compound, symmetry, system, measured, theory, remark, highest optical phonon frequency at Γ [cm⁻¹]
GaN (gallium nitride), No. 187, -, GaN (F-43m): highest zone-centre phonon = 552 cm⁻¹, optB88-vdW, without LO-TO splitting, 707
Au₂NiIn, No. 47, -, -, PET-OMat-S (machine-learned potential), without LO-TO splitting, 163
L10 NiFe, -, +1.8% [110]/[001] shear strain, -, EAM (force field), without LO-TO splitting, 520
CdTe (cadmium telluride), -, -, highest zone-centre phonon = 141 cm⁻¹ (Raman scattering), PBE, without LO-TO splitting, 131
GeBi₂Te₄, -, "2D sheet, biaxial in-plane strain ε = +1%", -, PBEsol, without LO-TO splitting, 176
Ge₃Si, No. 160, under biaxial strain of -3% in the (101̄0) plane, -, GFN1-xTB (tight binding), without LO-TO splitting, 345
fluorite-type Al₂Cu, No. 225, pressurized to 10 GPa, -, PBE, without LO-TO splitting, 321
VFeIrGe, F-43m, -, -, SevenNet-l3i5 (machine-learned potential), not the ground state; without LO-TO splitting, 218
NbOs₂Al, No. 225, -, -, PBEsol, without LO-TO splitting, 314
HgZnTe2, R3m, -, -, PET-OMat-S (machine-learned potential), without LO-TO splitting, 161
NbP (niobium phosphide), No. 109, -, "highest zone-centre phonon = 389.2 cm⁻¹ (non-centrosymmetric body-centred tetragonal (NbAs type), single crystal, 300 K, polarized micro-Raman)", PBEsol, without LO-TO splitting, 391
NaNCO, No. 160, uniaxial strain ε = +2.4% along [0001], -, r2SCAN, without LO-TO splitting, 2273
MoSiC₂, No. 115, -, -, PBE, without LO-TO splitting, 702
SnSi₃C₄, No. 156, -, -, PBE, without LO-TO splitting, 877
ZnIn2Se4, I-4, "+2% biaxial strain in the (001) plane, other dimensions held", -, PET-OMAD-S (machine-learned potential), without LO-TO splitting, 203
KNa₂PS₄, No. 121, using the KAg₂PS₄ cell parameters, -, MACE-MPA-0 (machine-learned potential), without LO-TO splitting, 527